We ran DFT (PBEsol) on SrScAgTe3 (space group Cmcm) and found that its G_VRH is 20.41 GPa, its Young's modulus (Voigt–Reuss–Hill average) is 53.08 GPa, its polycrystalline Poisson's ratio ν (Hill average) is 0.300, its longitudinal sound velocity v_l (polycrystalline) is 3.396 km s⁻¹ and its polycrystalline transverse sound velocity is 1.814 km s⁻¹.
When tetragonal Zr8C4S (space group P-4m2, No. 115) is calculated with DFT (PBEsol), the formation enthalpy is -0.8 eV per atom.
When tetragonal Ag2BaGeSe4 (space group I-42m, No. 121) (fixed BaAg2SiSe4 cell) is calculated with hybrid DFT (HSE06), the calculated band gap E_g is 1.0 eV. When unstrained Ag2BaGeSe4 (I222) is measured, the band gap is 1.57 eV (298 K, diffuse reflectance).
We ran HSE06+D3 on C14H12Br4 (space group P-1) (at 1 GPa) and found that its electron effective mass m* is 0.97 m₀.
When monoclinic Au4V (space group C2/m, No. 12) is calculated with MACE-MPA-0 (machine-learned potential), the volume per atom is 17 Å3/atom.
We ran HSE06+D3 on hexagonal HgO ([11-20] axis strained uniaxially by +2%) (remark: doubtful: two programs disagree under rev-vdW-DF2) and found that its a is 3.676 Å, its c is 8.828 Å, its mean nearest-neighbour distance is 2.030 Å, its shortest O nearest-neighbour distance is 2.029 Å and its longest O bond length in the first coordination shell is 2.030 Å. Experimentally, unstrained HgO (trigonal, P3121) has a = 3.577, c = 8.681 Å.
We ran DFT (r2SCAN) on tetragonal NiW4 (space group I4/m, No. 87) ((001) in-plane biaxial strain of -1%) and found that its N(E) within ~0.2 eV of E_F is 0.756 states/eV per atom, its energy difference ΔE with respect to the unstrained lattice is 3.237 meV per atom and its mean in-plane normal stress in the tension-positive convention is -3.421 GPa.
When orthorhombic SnW3Nb2 (space group Cmmm, No. 65) (fixed V2W3Sn cell) is calculated with DFT (r2SCAN), the N(E) within ~0.2 eV of E_F is 0.502 states/eV per atom.
We ran r2SCAN+D3(BJ) on triclinic SnHfSe4 (space group P-1, No. 2) and found that its N(E) within ~0.4 eV of E_F is 0.247 states/eV per atom.
When trigonal K2GeF6 is calculated with GW (G0W0@PBE), the calculated E_g^dir is 10.52 eV.
We ran DFT (PBEsol) on tetragonal AlCuSiTe4 (space group I-4, No. 82) and found that its volume per atom is 29 Å3/atom.
When monoclinic Sc2SSeTe (space group Pm, No. 6) is calculated with rev-vdW-DF2, the formation enthalpy is -1.6 eV per atom.